Al4Cu [R-3m, No. 166] by MACE-MPA-0 (machine-learned potential) → single-crystal elastic constant C44 31.61 GPa
Cd4S2SeTe [P3m1, No. 156] by MACE-MPA-0 (machine-learned potential) → single-crystal elastic constant C44 12.19 GPa, Hill-averaged Poisson ratio 0.352, longitudinal sound velocity v_l (polycrystalline) 3.450 km s⁻¹, shear sound speed (polycrystalline) 1.649 km s⁻¹, Debye temperature derived from elastic moduli 178.2 K
Pb2ZrNbO6 [P4/mmm] by SevenNet-0 (machine-learned potential) → single-crystal elastic constant C44 41.28 GPa, Hill-averaged Poisson ratio 0.338, longitudinal sound velocity v_l (polycrystalline) 5.454 km s⁻¹, shear sound speed (polycrystalline) 2.701 km s⁻¹, Debye temperature derived from elastic moduli 370.9 K
ZnHgSiS4 [I-4, No. 82] by PET-OMAD-S (machine-learned potential) → single-crystal elastic constant C44 29.92 GPa
Ca5OS4 [I4/mmm, No. 139] by MACE-MPA-0 (machine-learned potential) → single-crystal elastic constant C44 32.89 GPa
Ti6CrC4Ge [P-6m2, No. 187] by PET-OMat-S (machine-learned potential) → single-crystal elastic constant C44 91.00 GPa, Hill-averaged Poisson ratio 0.270, longitudinal sound velocity v_l (polycrystalline) 7.985 km s⁻¹, shear sound speed (polycrystalline) 4.481 km s⁻¹, Debye temperature derived from elastic moduli 644.3 K
TiSiC2 [P3m1, No. 156] by SevenNet-l3i5 (machine-learned potential) → single-crystal elastic constant C44 46.05 GPa, Hill-averaged Poisson ratio 0.364, longitudinal sound velocity v_l (polycrystalline) 8.492 km s⁻¹, shear sound speed (polycrystalline) 3.923 km s⁻¹, Debye temperature derived from elastic moduli 575.8 K
platinum (Pt) [Fm-3m, No. 225] by LDA → single-crystal elastic constant C44 80.54 GPa, Hill-averaged Poisson ratio 0.396, longitudinal sound velocity v_l (polycrystalline) 4.228 km s⁻¹, shear sound speed (polycrystalline) 1.755 km s⁻¹, Debye temperature derived from elastic moduli 241.3 K [expt.: C44 = 73.4 GPa (single crystal, 300 K, inelastic X-ray scattering), Poisson's ratio = 0.39 (298 K, annealed), longitudinal speed of sound = 4.15 km/s, transverse speed of sound = 1730 m/s (293 K), Debye temperature = 225 K (average value)]
trigonal tellurium [P3_121, No. 152] by SevenNet-0 (machine-learned potential) (remark: doubtful: it relaxed to a cell whose proportions differ from the given one's by over 8%) → single-crystal elastic constant C44 5.96 GPa, Hill-averaged Poisson ratio 0.056, longitudinal sound velocity v_l (polycrystalline) 1.059 km s⁻¹, shear sound speed (polycrystalline) 0.727 km s⁻¹, Debye temperature derived from elastic moduli 73.41 K [expt.: C44 = 31.2 GPa (trigonal, single crystal, constant electric field), Poisson's ratio = 0.33 (hexagonal), longitudinal speed of sound = 2610 m/s, transverse speed of sound = 1.41 km/s (polycrystal, 98% dense, ultrasonic pulse-echo), Debye temperature = 153 K (low-temperature value)]
tetramanganese nitride (Mn4N) [Pm-3m, No. 221] by PBEsol (remark: doubtful) → single-crystal elastic constant C44 138.8 GPa, largest atomic spin magnetic moment 3.048 μB [expt.: ordered moment = 3.85 μB (ε, for Mn, 77 K, corner site Mn I (0,0,0), neutron diffraction)]
MoWN2 [P6_3/mmc, No. 194] by MACE-MPA-0 (machine-learned potential) → single-crystal elastic constant C44 217.1 GPa
Al2TeSe [R3m, No. 160] by PET-OMAD-S+D3(BJ) (machine-learned potential) → single-crystal elastic constant C44 10.65 GPa
NiCo2Fe2 [I4mm, No. 107] by EAM (force field) → single-crystal elastic constant C44 121.3 GPa
InGaN2 [P3m1] by BLYP → single-crystal elastic constant C44 61.16 GPa
FeMgGe [P-62m, No. 189] by SevenNet-0 (machine-learned potential) → single-crystal elastic constant C44 41.28 GPa, Hill-averaged Poisson ratio 0.325, longitudinal sound velocity v_l (polycrystalline) 4.831 km s⁻¹, shear sound speed (polycrystalline) 2.458 km s⁻¹, Debye temperature derived from elastic moduli 332.2 K
NbSiC2 [P3m1, No. 156] by PET-OMat-S (machine-learned potential) → single-crystal elastic constant C44 10.24 GPa, Hill-averaged Poisson ratio 0.389
Ba2SbI [P4/mmm, No. 123] by PET-MAD-S 1.6 (machine-learned potential) → single-crystal elastic constant C44 8.20 GPa, Hill-averaged Poisson ratio 0.272, longitudinal sound velocity v_l (polycrystalline) 3.138 km s⁻¹, shear sound speed (polycrystalline) 1.756 km s⁻¹, Debye temperature derived from elastic moduli 164.7 K
CaMgSn2 [P4/mmm] by PET-OMat-S (machine-learned potential) → single-crystal elastic constant C44 17.49 GPa, Hill-averaged Poisson ratio 0.293, longitudinal sound velocity v_l (polycrystalline) 3.604 km s⁻¹, shear sound speed (polycrystalline) 1.952 km s⁻¹, Debye temperature derived from elastic moduli 219.2 K
Ga3PAs2 [P3m1] by MACE-MPA-0 (machine-learned potential) → single-crystal elastic constant C44 34.15 GPa, Hill-averaged Poisson ratio 0.273, estimated Vickers hardness (empirical correlation) 5.774 GPa, longitudinal sound velocity v_l (polycrystalline) 5.073 km s⁻¹, shear sound speed (polycrystalline) 2.835 km s⁻¹, Debye temperature derived from elastic moduli 331.9 K
NaBiTe2 [R-3m] by SevenNet-0 (machine-learned potential) → single-crystal elastic constant C44 13.86 GPa, Hill-averaged Poisson ratio 0.289, longitudinal sound velocity v_l (polycrystalline) 2.703 km s⁻¹, shear sound speed (polycrystalline) 1.473 km s⁻¹, Debye temperature derived from elastic moduli 151.8 K
TiZrCa2O6 [P4/mmm, No. 123] by rigid-ion Morse (force field) → single-crystal elastic constant C44 81.18 GPa, Hill-averaged Poisson ratio 0.270, longitudinal sound velocity v_l (polycrystalline) 8.691 km s⁻¹, shear sound speed (polycrystalline) 4.880 km s⁻¹, Debye temperature derived from elastic moduli 692.6 K
AlGa3In2P6 [P3m1, No. 156] by PET-MAD-S 1.6 (machine-learned potential) → single-crystal elastic constant C44 33.63 GPa
NiMn2O3 [P-3m1, No. 164] by PBE → single-crystal elastic constant C44 46.35 GPa, largest atomic spin magnetic moment 3.950 μB, Hill-averaged Poisson ratio 0.351, longitudinal sound velocity v_l (polycrystalline) 6.292 km s⁻¹, shear sound speed (polycrystalline) 3.013 km s⁻¹, Debye temperature derived from elastic moduli 464.4 K
InScO3 [R3c, No. 161] by MACE-MPA-0 (machine-learned potential) → single-crystal elastic constant C44 70.88 GPa, Hill-averaged Poisson ratio 0.308, longitudinal sound velocity v_l (polycrystalline) 6.857 km s⁻¹, shear sound speed (polycrystalline) 3.614 km s⁻¹, Debye temperature derived from elastic moduli 516.6 K